DFT results

## rock-salt InN (Fm-3m)
rev-vdW-DF2 results
volume: 13.1 Å³/atom
measured: InN (P63mc): volume 15.39 Å³/atom (diffraction)

## Mg$_4$GaSb (magnesium gallium antimonide) (R$\bar{3}$m)
DFT (PBEsol) results
density of states within about 0.2 eV of the Fermi level: 0.194 states/eV per atom